KCuNiF6 [R-3m] / r2SCAN+U / volume: 12.9 Å³ per atom
calcium ferrite (CaFe2O4) [P-6] / r2SCAN+U / calculated band gap: 1.99 eV; vs observed: CaFe2O4 (Pnma): band gap 1.9 eV (p-type)
Gd3LuS6 [Pmma] / r2SCAN+rVV10 / formation energy: -2.36 eV per atom
NaLiLu2O4 [R-3m] / DFT-HSE06 / magnetic moment: 0.00 μB per atom
NaBa2NCl2 [P6_3/mmc] / r2SCAN+rVV10 / density: 4.09 g/cm³ / energy above competing phases: 31 meV/atom / cohesive energy: 3.96 eV/atom
BaHgGeSe4 [Ama2] / r2SCAN+rVV10 / volume: 29.9 Å³ per atom; vs observed: volume 29.65 Å³/atom (153 K, diffraction)
CsBe2F5 [P4_132] / r2SCAN0 / volume: 15.2 Å³ per atom; vs observed: volume 15.62 Å³/atom (diffraction)
Tl2Mo6Te3S3 [P-62m], non-spin-polarized / DFT-r2SCAN / formation energy: -0.52 eV per atom
LuGeCl7 [P-3] / DFT-r2SCAN / electronic permittivity by r2SCAN: 2.32
Tb5Ga3 [I4/mcm] / DFT-r2SCAN / density: 8.07 g/cm³ / energy above competing phases: 14 meV/atom / states at Fermi level: 0.82 per eV per atom
Ba2Mn2SnAs4 [Ibam] / DFT-r2SCAN / volume: 26.8 Å³ per atom
Ba4BeHgAs4 [C2/m] / r2SCAN+rVV10 / density: 5.10 g/cm³ / energy above competing phases: 62 meV/atom / cohesive energy: 3.62 eV/atom
potassium sulfite (K2SO3) [P-3m1] / r2SCAN+rVV10 / density: 2.53 g/cm³ / energy above competing phases: 89 meV/atom / cohesive energy: 4.15 eV/atom
dolomite-type barium titanium borate / DFT-r2SCAN / bulk modulus: 106 GPa
Ba2Hf3O8 [Cmmm] / DFT-PBE / volume: 14.6 Å³ per atom
Mn2Co2RhSb [P4mm] / DFT-r2SCAN / density: 9.28 g/cm³ / cohesive energy: 4.27 eV/atom / states at Fermi level: 0.25 per eV per atom
CaMnSiO4 [Pnma] / DFT-r2SCAN / formation energy: -2.89 eV per atom
Bi2InGaO6 [Pm] / r2SCAN+rVV10 / density: 8.14 g/cm³ / energy above competing phases: 51 meV/atom / cohesive energy: 4.39 eV/atom
KMoO3 [Pm-3m] / r2SCAN+U (remark: the magnetic order is undecided) / magnetic moment: 0.00 μB per atom
NpTc2Si2 [I4/mmm] / DFT-r2SCAN / density: 9.43 g/cm³ / energy above competing phases: 29 meV/atom / cohesive energy: 5.81 eV/atom / states at Fermi level: 0.99 per eV per atom
MgCN3H3 [P6_3/m] / DFT-r2SCAN / calculated band gap: 4.39 eV
BaAlGe [P6_3/mmc] / DFT-r2SCAN / density: 4.62 g/cm³ / cohesive energy: 3.75 eV/atom / states at Fermi level: 0.45 per eV per atom
CsP3O8 [P1] / DFT-r2SCAN / electronic permittivity by r2SCAN: 2.25
Mg2IrPt2Al [P4mm] / DFT-r2SCAN / magnetic moment: 0.00 μB per atom
NaMnO4 [I41/a], no spin / DFT-r2SCAN / volume: 12.9 Å³ per atom
Ti2CoH6 [Fm-3m] / DFT-r2SCAN / volume: 6.6 Å³ per atom
dibromogermane (GeH2Br2) [P2_1] / r2SCAN+D4 / calculated least direct gap: 3.93 eV
LiLuSe2 [P4/mmm] / DFT-HSE06 / formation energy: -1.75 eV per atom
thallium hexafluorophosphate (TlPF6) [R-3m] / r2SCAN0 / calculated band gap: 8.22 eV
Sr2Ca5N10 [C2/m] / DFT-r2SCAN / density: 3.38 g/cm³ / energy above competing phases: 37 meV/atom / cohesive energy: 4.33 eV/atom / states at Fermi level: 0.34 per eV per atom
La2Pt2Sb [Immm] / DFT-r2SCAN / formation energy: -1.23 eV per atom
Ag2SrSiS4 [I-42m] / DFT-PBE / formation energy: -0.87 eV per atom